First-principles data

We ran LDA on monoclinic HgNa2SeSiTe3 in Cm, monoclinic and found that its mean atomic volume is 28.9 A^3/atom.
When monoclinic Nb2O12Sc5 in C2/m, monoclinic (-0.5% biaxial strain parallel to (100)) is calculated with r2SCAN+D3(BJ), the mean atomic volume is 11.4 A^3/atom.
We ran LDA on monoclinic BrF4Ge4I3 in Cm, monoclinic and found that its mean atomic volume is 21.0 A^3/atom.
We ran r2SCAN on CaAgZnSi2 in I-4m2 (+3% biaxial strain in the (001) plane) and found that its mean atomic volume is 19.2 A^3/atom.
We ran HSE06 on tetragonal AlAuTe2 in I-42d, tetragonal and found that its mean atomic volume is 30.0 A^3/atom.
When beta-P2W (+2% biaxial strain parallel to (001)) is calculated with HSE06, the mean atomic volume is 14.9 A^3/atom. Experimentally, unstrained P2W (Cmc21) has a volume of 14.64 Å³/atom (diffraction).
We ran SG4 on beta-CoGa (+1% [001] uniaxial strain) and found that its mean atomic volume is 11.5 A^3/atom. Measurements on unstrained CoGa (Pm-3m) find a volume of 11.92 Å³/atom (diffraction).
We ran PET-OMAD-S (machine-learned potential) on hexagonal Al3BaCu2 in P6/mmm, hexagonal and found that its mean atomic volume is 18.7 A^3/atom.
When Y3RhGa3Si2 in P-62m is calculated with r2SCAN, the mean atomic volume is 19.1 A^3/atom.
When hexagonal C2SSbZr4 in P-6m2, hexagonal is calculated with SevenNet-0 (machine-learned potential), the mean atomic volume is 17.0 A^3/atom.
We ran PET-OMat-S (machine-learned potential) on orthorhombic Al3BNP3 in Pmm2, orthorhombic and found that its mean atomic volume is 15.8 A^3/atom.
We ran r2SCAN+rVV10 on monoclinic Ge4O9Sn in C2, monoclinic and found that its mean atomic volume is 12.6 A^3/atom.
We ran r2SCAN+D3(BJ)-ATM on epsilon-Au3In and found that its mean atomic volume is 18.2 A^3/atom. Experimentally, Au3In (Pmmn) has a volume of 17.98 Å³/atom (diffraction).
When hexagonal OZn in P6_3mc, hexagonal is calculated with r2SCAN, the mean atomic volume is 11.8 A^3/atom.
When InAuI2 in C2/m is calculated with TPSS, the mean atomic volume is 41.1 A^3/atom.
We ran LDA on tetragonal In3NSb2 in I-4m2, tetragonal and found that its mean atomic volume is 26.3 A^3/atom.